First-principles data

Calculations on NaLi2Sb (Fm-3m) (at 7.5 GPa) with WC yield a theoretical energy band gap of 0.79 eV.
Calculations on Rb (Im-3m) with PBEsol yield a DOS within ~0.2 eV of E_F of 0.896 states/eV per atom and a mean Fermi velocity ⟨v_F⟩ of 7.294 10⁵ m/s.
With optB88-vdW, we obtain for BInPSb (R3m) (+3% (0001) biaxial strain) an average volume per atom of 24.1 Å³ per atom.
Calculations on Na2O (Fm-3m) (-3% [001] uniaxial strain) with PBEsol (remark: doubtful) yield a harmonic mean of the directional hole effective masses of 1.292 m₀.
With PBEsol, we obtain for L12 LuAl3 (Pm-3m) (remark: doubtful) an electron-phonon mass enhancement parameter λ of 0.248.
With r²SCAN, we obtain for In2Sn (Fm-3m) an average volume per atom of 30.8 Å³ per atom.
Calculations on zinc-blende BP (F-43m) (+1.6% uniaxial strain along [001]) with PBEsol yield an electron effective mass m* of 0.31 m₀. As measured, unstrained BP (zincblende, F-43m) has an electron mass of 0.67 m_e (300 K).
Calculations on C4HfTa3 (P4/mmm) with PBEsol yield a compression modulus of 322 GPa.
Calculations on Al3BN2P2 (P-4m2) (+0.8% [001] uniaxial strain) with r²SCAN yield an average volume per atom of 12.9 Å³ per atom.
Calculations on cubic AsB (+2% (001) biaxial strain) with PBEsol yield a theoretical E_g^dir of 2.911 eV. In the lab, unstrained AsB (F-43m) shows a smallest direct gap of 4.12 eV (298 K, ellipsometry).
Calculations on AlCuPt (P3m1) with r²SCAN yield an elastic Debye temperature θ_D of 311.2 K.
With r²SCAN, we obtain for Al2HgTe4 (I-4) an electron effective mass m* of 0.28 m₀.
With r²SCAN, we obtain for Cs2I6Pt (Fm-3m) an average volume per atom of 43.0 Å³ per atom. When it is measured, the volume is 38.59 Å³/atom (diffraction).
With r²SCAN, we obtain for V (Im-3m) (+1% [001] uniaxial strain) (remark: doubtful) a phonon-limited basal-plane resistivity at 300 K of 30.10 micro-ohm cm, a c-axis electron-phonon resistivity at 300 K of 30.45 micro-ohm cm, an electron-phonon mass enhancement parameter λ of 1.858 and an electron mean free path at 300 K of 1.348 nm. In experiments on unstrained V (Im-3m), the resistivity is 19 μΩ cm (273 K) and the electron–phonon coupling constant is 0.6 (empirical, from tunnelling, Tc and specific heat). In experiments on unstrained V (bcc, Im-3m), the resistivity is 20.1 μΩ cm (300 K, recommended, pure, corrected for thermal expansion).
Calculations on CdMgS2 (P-4m2) (+1% (001) biaxial strain) with PBEsol+D3 yield a theoretical E_g^dir of 2.103 eV.
With PBEsol, we obtain for SiZr2 (I4/mcm) a phonon-limited basal-plane resistivity at 300 K of 29.43 micro-ohm cm, a c-axis electron-phonon resistivity at 300 K of 11.76 micro-ohm cm, an electron-phonon mass enhancement parameter λ of 0.210 and an electron mean free path at 300 K of 9.567 nm. Measurements on SiZr2 (I4/mcm) find a resistivity of 49.4 μΩ cm (tetragonal).
With revPBE, we obtain for zincblende AlAs (-0.8% [001] uniaxial strain) a theoretical energy band gap of 1.50 eV. Experiment gives unstrained AlAs (zincblende, F-43m) a band gap of 2.15 eV (298 K).
With GW (G₀W₀@PBE), we obtain for zincblende BeSe a theoretical energy band gap of 3.71 eV. Measurements on it find a band gap of 4.3 eV (adamantine, 300 K).
Calculations on AlInO3 (R3m) (-2.4% (0001) biaxial strain) with MACE-MPA-0 (machine-learned potential) yield an average volume per atom of 10.9 Å³ per atom.
With PBE, we obtain for YScInN3 (P3m1) an electron effective mass m* of 0.47 m₀.
Calculations on InCu2Sb (P-6m2) with PBEsol yield an average volume per atom of 18.3 Å³ per atom.
Calculations on 3C-SiC (F-43m) (at 15 GPa) with PBEsol yield a compression modulus of 277 GPa. When SiC (β (cubic), F-43m) at ambient pressure is measured, the bulk modulus is 224 GPa.
Calculations on B2 AgSc (Pm-3m) with PBEsol yield a DOS within ~0.2 eV of E_F of 0.832 states/eV per atom, a mean Fermi velocity ⟨v_F⟩ of 4.501 10⁵ m/s, an orientationally averaged unscreened plasma frequency of 5.024 eV and a mean ρ_0 × λ over crystal directions of 10.22 10⁻¹⁶ Ω m².
With PBEsol, we obtain for rutile O2Sn (P42/mnm) ((001) biaxial strain, ε_∥ = -3%, ε_⊥ = 0) a total energy per atom referenced to zero strain of 30.70 meV atom⁻¹ and an average in-plane stress (tensile positive) of -14.02 GPa.